DFT results

compound & symmetry & system & method & remark & result & measured \\
\hline
Mg5InSi & P4/mmm & - & HSE06 & - & calculated electronic band gap 0.00 eV & - \\
Rb2VF4 & I4/mmm & +1% biaxial strain in the (001) plane & EV93 & - & magnetization M 0.00 Bohr magnetons per atom & - \\
Ni$_{2}$CuAl & Pmmm, orthorhombic & - & LDA & - & E$_{f}$ -0.38 eV per atom & Ni2CuAl (alloy, Pm-3m): formation enthalpy = -155.6 kJ/mol, or -0.4032 eV/atom (high-temperature direct reaction calorimetry) \\
Zr$_{2}$TiSiO$_{8}$ & C222, orthorhombic & - & HSE06 & doubtful: it includes the strain energy of another functional's geometry & E$_{f}$ -3.16 eV per atom & - \\
Rb2MgCdF6 & Fm-3m & +2.25% biaxial strain in the (001) plane, other dimensions held & vdW-DF-C09 & - & energy relative to the unstrained structure 7.553 meV per atom; average in-plane stress (tensile positive) 3.405 GPa & - \\
Zr2Fe & Cmcm & - & EAM (force field) & without LO-TO splitting & ω$_{max}$(Γ) 270 cm-1 & - \\
MgHfIrAl & F-43m & - & PET-OMat-S (machine-learned potential) & - & isotropic aggregate V$_{P}$ 4.676 km/s; transverse wave speed c$_{T}$ in a polycrystalline solid 2.437 km/s; Debye temperature derived from elastic moduli 318.6 K & - \\
LuAlCO & P6$_{3}$mc, hexagonal & - & r2SCAN & - & reciprocal of the direction-averaged inverse hole effective mass 0.575 m_0 & - \\